Calculated properties

Calculations on CoTl3F6 (space group C2/m, no. 12) with r²SCAN+U yield a maximum atomic magnetic moment μ_max of 3.10 μ_B, a magnetization of 0.00 T and an E(lowest non-FM order) − E(FM) of -4 meV per magnetic atom.
With PBE, we obtain for PON (space group R3m) a formation energy of -1.1 eV atom⁻¹. Experiment gives PON (alloy, I-42d) a formation enthalpy of -371.7 kJ/mol, or -1.284 eV/atom (298 K, high-temperature solution calorimetry in sodium molybdate melt).
With HSE06, we obtain for sodium tetrathioarsenate (space group P-42_1c, no. 114) a theoretical smallest direct band-gap energy Eg,dir of 2.70 eV.
With r2SCAN, we obtain for Sc2MoB4 (space group Imm2) a total magnetic moment per atom of 0.0 μB/atom.
With r²SCAN+U, we obtain for RuCoSr2O6 (space group C2/m, no. 12) a theoretical smallest direct band-gap energy Eg,dir of 0.71 eV.
Calculations on Ru3Sc3SiAs2 (space group P-62m, no. 189) with r2SCAN yield a formation energy of -1.1 eV atom⁻¹.
With r²SCAN+rVV10, we obtain for Au3K3Sb2 (space group R-3m, no. 166) a shear elastic modulus of 12 GPa and an elastic modulus (E) of 31 GPa.
Calculations on Li3AlN2 (space group Pn-3m) with r2SCAN yield a formation energy of -0.8 eV atom⁻¹. Experiment gives Li3AlN2 (Ia-3) a formation enthalpy of -567.8 kJ/mol, or -0.9808 eV/atom (high-temperature oxide melt drop solution calorimetry).
With r²SCAN+rVV10, we obtain for Be2K3P2F (space group I4/mmm, no. 139) a theoretical smallest direct band-gap energy Eg,dir of 0.85 eV.
With r²SCAN+rVV10, we obtain for α-rubidium azide a cell volume per atom of 18 Å³ per atom.
With r2SCAN, we obtain for VLu6Sb2 (space group Cmcm, no. 63) a formation energy of -0.5 eV atom⁻¹.
Calculations on RuCuBa2O6 (space group I4/mmm, no. 139) with r2SCAN yield a ρ of 6.77 g/cm3, a cohesive energy of 5.00 eV atom⁻¹ and a N(EF) of 0.54 per eV per atom.
With PBE, we obtain for thulium nickel borocarbide (space group I4/mmm, no. 139) (remark: 4f levels left out) a theoretical band gap of 0.0 eV. As measured, TmNi2B2C (I4/mmm) has a band gap of 0 eV (a metal, no gap).
With r2SCAN, we obtain for Sc2RhIr4AlB2 (space group P4/mbm) a total magnetic moment per atom of 0.0 μB/atom.
With DD-r²SCANH with spin-orbit coupling, we obtain for SnLiF3 (space group R3m, no. 160) a difference between the lowest direct and fundamental band gaps (E_dir − Eg) in DD-r2SCANH of 0.36 eV.
Calculations on Mo3N4S7Cl4 (space group P1, no. 1) (no spin) with r²SCAN+rVV10 yield a formation energy of -0.6 eV atom⁻¹.